DFT results

compound, space group, system, observed, functional, remark, formation energy [eV/atom]
molybdenum ruthenium germanide MoRuGe2, "P2_1, #4", -, -, LDA, doubtful: it includes the strain energy of another functional's geometry, -0.22
wurtzite BP, "P6_3mc, #186", -, "BP (F-43m): formation enthalpy = -115.5 kJ/mol (298 K, fluorine combustion calorimetry)", LDA, doubtful: it includes the strain energy of another functional's geometry, -0.43
rubidium scandium thallium chloride Rb2ScTlCl6, "Fm-3m, #225", -, -, rSCAN, doubtful: it includes the strain energy of another functional's geometry, -2.11
MgAgLuB6, Amm2, -, -, PET-OMAD-S (machine-learned potential), -, -0.08
MoCrS2Se2, "P3m1, #156", -, -, GGA-PBE, doubtful: it includes the strain energy of another functional's geometry, -0.71
ZnSiO3, "R32, #155", -, ZnSiO3 (phase not stated): formation enthalpy = -1260 kJ/mol (298 K), MACE-MPA-0 (machine-learned potential), -, -2.16
TiCo6Si2Ge4, "P-6m2, #187", -, -, GGA-PBE, -, -0.29
gallium aluminum sulfide GaAlS3, "C2/m, #12", -, -, revPBE, doubtful: it includes the strain energy of another functional's geometry, -0.68
tantalum niobium oxide TaNbO5, "P2/m, #10", -, -, r²SCAN, doubtful: it includes the strain energy of another functional's geometry, -2.83
potassium sodium chloride KNa2Cl3, "Immm, #71", -, -, PBE+D3, doubtful: it includes the strain energy of another functional's geometry, -2.00
vanadium cobalt silicide VCoSi, "Pnma, #62", -, -, BLYP, doubtful: it includes the strain energy of another functional's geometry, -0.38
Nb-V compound Nb3V, "Fm-3m, #225", -, -, PET-OMAD-S (machine-learned potential), -, 0.05
molybdenum rhenium sulfide MoReS4, "Pm, #6", "freestanding sheet, 1L", -, rev-vdW-DF2, -, -0.68
Sn-Cu-Au compound Sn4CuAu3, "P-3m1, #164", -, -, r²SCAN, doubtful: it includes the strain energy of another functional's geometry, -0.12
Zr-Au compound Zr2Au, "I4/mmm, #139", -, -, MACE-MPA-0 (machine-learned potential), -, -0.42
rhombohedral SbI3, -, -, "formation enthalpy = -98 kJ/mol, or -0.254 eV/atom (trigonal)", GGA-PBEsol, doubtful: it includes the strain energy of another functional's geometry, -0.59